Computed values

| Compound | Symmetry | Method | Result | observed |
|---|---|---|---|---|
| TiRb₂Sb₂S₆ | P3̄ | HSE06 | computed smallest direct band-gap energy E_g,dir 1.82 eV | - |
| Sr₂MgB₂O₆ | C2/m | HSE06 | computed smallest direct band-gap energy E_g,dir 6.59 eV | optical gap 7.21 eV (single crystal, UV cut-off edge in transmission) |
| CuNaSe | F4̄3m | HSE06 | computed smallest direct band-gap energy E_g,dir 1.23 eV; ρ 4.53 g/cm^3 | - |
| AlLiK₂P₂ | P4̄m2 | r²SCANh | computed smallest direct band-gap energy E_g,dir 1.93 eV; ρ 2.17 g/cm^3; ΔE vs. competing phases 67 meV atom⁻¹ | - |